Simulation summary

[optB88-vdW] wurtzite HgTe (#186): atomic volume = 37.7 Å^3/atom; vs experimental value: HgTe (F-43m): volume 33.70 Å³/atom (diffraction)
[r2SCAN] Si₃Sr₂ (#63), +1.2% biaxial strain in the (001) plane: atomic volume = 25.0 Å^3/atom
[HSE03] AgGe₂Zr (#129): atomic volume = 18.0 Å^3/atom
[PET-OMat-S (machine-learned potential)] CdCuSe₄Zn₂ (#121): atomic volume = 24.2 Å^3/atom
[LDA] BiCaSbZn (#139): atomic volume = 24.7 Å^3/atom
[r2SCAN] Ba₄BiNiO₈ (#65), +1.5% uniaxial strain along [001]: atomic volume = 16.1 Å^3/atom
[SevenNet-0 (machine-learned potential)] Pd₃Sc₄ (#166): atomic volume = 20.1 Å^3/atom
[PET-OMat-S (machine-learned potential)] Ca₂O₃S₃Zr₂ (#42): atomic volume = 18.3 Å^3/atom
[PBEsol] TaNb (Pmm2): atomic volume = 17.6 Å^3/atom
[rVV10] Ag2Ge3 (P63/mmc): atomic volume = 20.9 Å^3/atom
[r2SCAN] B2 IrAl (Pm-3m), at 8 GPa: atomic volume = 13.0 Å^3/atom
[r2SCAN] BMn₂ (#140), -1.5% uniaxial strain along [100]: atomic volume = 8.5 Å^3/atom; vs experimental value: unstrained BMn2 (I4/mcm): volume 9.29 Å³/atom (diffraction)
[PBEsol] Au₄Cr₃Pt (#10), +1.2% uniaxial strain along [100]: atomic volume = 15.5 Å^3/atom
[r2SCAN] F₆SrW (#225), started as I4/m: atomic volume = 21.0 Å^3/atom
[r2SCAN] C₈HfSi₄TaW₂ (#8): atomic volume = 12.1 Å^3/atom
[r2SCAN] In3GaSbAs3 (R3m), at 4 GPa: atomic volume = 26.9 Å^3/atom
[r2SCAN] AuCoIn₆NiPd (#6), +3% biaxial strain in the (001) plane: atomic volume = 20.0 Å^3/atom
[r2SCAN] CuHfN₂ (#141): atomic volume = 11.3 Å^3/atom
[PBEsol] Ta4Pt5Pd (P4/mmm): atomic volume = 15.7 Å^3/atom
[EAM (force field)] hcp Ru (P63/mmc), +0.8% biaxial strain in the (0001) plane: atomic volume = 13.8 Å^3/atom; vs experimental value: unstrained Ru (P63/mmc): volume 13.57 Å³/atom (diffraction)
[r2SCAN] ordered Cs₂Rb₀.₅K₀.₅As (#187): atomic volume = 45.6 Å^3/atom
[PBEsol] Pb₃Se₄Sn (#121): atomic volume = 29.7 Å^3/atom
[PET-OMAD-S (machine-learned potential)] BrI₂K₃ (#44): atomic volume = 55.9 Å^3/atom
[PET-OMAD-S (machine-learned potential)] Pb₃Se₇Zn₄ (#8): atomic volume = 27.8 Å^3/atom
[MACE-MPA-0 (machine-learned potential)] PuSi₃ (#221) (remark: not the ground state): atomic volume = 16.4 Å^3/atom
[r2SCAN+D3(BJ)] C3H6N10Te3 (P1), at 2 GPa: atomic volume = 11.8 Å^3/atom
[HSE06] Au5Ag4Sb (P3m1), at 4 GPa: atomic volume = 19.9 Å^3/atom
[rMS-RPBEl] Al₁₂Mn (#204), +0.75% biaxial strain in the (001) plane: atomic volume = 16.2 Å^3/atom
[SG4] CuAlSe2 (Pmn21): atomic volume = 21.4 Å^3/atom; vs experimental value: CuAlSe2 (I-42d): volume 21.54 Å³/atom (diffraction)
[HSE06] HAlSO5 (C2/c): atomic volume = 9.7 Å^3/atom
[PET-OMat-S (machine-learned potential)] Co₄CrGa₃ (#123): atomic volume = 11.9 Å^3/atom
[SevenNet-0 (machine-learned potential)] ordered Mg₀.₅Zn₀.₂₅Cd₀.₂₅O (#1), P1 order: atomic volume = 10.8 Å^3/atom